First-principles data

Rh2GaB2 (space group I4/mmm)
functional: r2SCAN-L
ΔEf: -0.3 eV atom⁻¹

NbMo (space group Cmmm, #65)
functional: LDA
ΔEf: -0.1 eV atom⁻¹

Hf2SnN (space group R-3m)
functional: RPA@r2SCAN
ΔEf: -1.0 eV atom⁻¹

Au2SbTe (space group Amm2)
functional: MACE-MPA-0 (machine-learned potential)
ΔEf: 0.0 eV atom⁻¹

Mg2SnZnO4 (space group Pmm2, #25)
functional: rVV10
ΔEf: -2.0 eV atom⁻¹

Au6InSn (space group Fm-3m)
functional: PBEsol
ΔEf: -0.1 eV atom⁻¹

CsNO2 (space group Cm)
functional: WC
remark: doubtful: it includes the strain energy of another functional's geometry
ΔEf: -1.0 eV atom⁻¹
measured: CsNO2 (Pm-3m): formation enthalpy -85 kcal/mol (298 K)

MgHg3O4 (space group I4/mmm, #139)
functional: HSE06
remark: doubtful: it includes the strain energy of another functional's geometry
ΔEf: -0.7 eV atom⁻¹

spinel CdAl2O4
functional: vdW-DF2
ΔEf: -2.8 eV atom⁻¹
measured: formation enthalpy -1917 kJ/mol (298 K, Kubaschewski's thermochemical tables)

BaPdAgSnGe (space group Imm2, #44)
functional: PET-OMAD-S (machine-learned potential)
ΔEf: -0.5 eV atom⁻¹

AlGeSe (space group R-3m)
functional: PET-OMat-S+D3(BJ) (machine-learned potential)
ΔEf: -0.5 eV atom⁻¹

B2Sc3N5 (space group R3m, #160)
functional: PBEsol
ΔEf: -0.9 eV atom⁻¹

Ta3VW2C3 (space group P3m1, #156)
functional: r2SCAN
ΔEf: -0.5 eV atom⁻¹

ScPO4 (space group P21/c, #14)
functional: r2SCAN+rVV10
remark: doubtful: it includes the strain energy of another functional's geometry
ΔEf: -2.8 eV atom⁻¹

RbKF2 (space group R-3m, #166)
functional: PET-MAD-S 1.6 (machine-learned potential)
ΔEf: -2.9 eV atom⁻¹

Sc2MoO6 (space group I-42m, #121)
functional: PBEsol
ΔEf: -2.9 eV atom⁻¹

Ti2Ru4AgAl3 (space group P4mm, #99)
functional: PET-OMat-S (machine-learned potential)
ΔEf: -0.6 eV atom⁻¹

K2MgGeSe4 (space group I-42m, #121)
functional: AM05
remark: doubtful: it includes the strain energy of another functional's geometry
ΔEf: -0.9 eV atom⁻¹

SrPt3Ag2 (space group P6/mmm, #191)
functional: HSE06
remark: doubtful: it includes the strain energy of another functional's geometry
ΔEf: -0.5 eV atom⁻¹

K2NaAsBr2Cl4 (space group I4/mmm)
functional: r2SCAN
ΔEf: -1.5 eV atom⁻¹

CaMgIn2 (space group Fm-3m, #225)
functional: r2SCAN+D3(BJ)
ΔEf: -0.4 eV atom⁻¹

AgSbSe3 (space group Cmcm, #63)
functional: r2SCAN
ΔEf: -0.1 eV atom⁻¹

Ga2SSe2 (space group I41md, #109)
functional: PBEsol
ΔEf: -0.6 eV atom⁻¹

ScAs3Se4Te2 (space group Cm, #8)
functional: PET-OMAD-S+D3(BJ) (machine-learned potential)
ΔEf: -0.4 eV atom⁻¹

LaBiGa2O6 (space group Imm2, #44)
functional: optB88-vdW
ΔEf: -2.3 eV atom⁻¹

MgCdZn3O5 (space group R3m, #160)
functional: r2SCAN+D3(BJ)
ΔEf: -1.8 eV atom⁻¹

InGaB2As3Sb (space group Cm)
functional: PET-OMAD-S (machine-learned potential)
ΔEf: 0.1 eV atom⁻¹

KAgNaIrH6 (space group F-43m, #216)
functional: PET-MAD-S 1.6 (machine-learned potential)
ΔEf: -0.2 eV atom⁻¹

K2Ba2GaBO6 (space group Cm, #8)
functional: SevenNet-0 (machine-learned potential)
ΔEf: -2.2 eV atom⁻¹

WCoAl5 (space group P4/mmm, #123)
functional: optB86b-vdW
ΔEf: -0.2 eV atom⁻¹

Ta2Co (space group I4/mcm, #140)
functional: SCAN+rVV10
ΔEf: -0.2 eV atom⁻¹

Sc4PAsBiSb (space group P2/m, #10)
functional: WC
remark: doubtful: it includes the strain energy of another functional's geometry
ΔEf: -1.2 eV atom⁻¹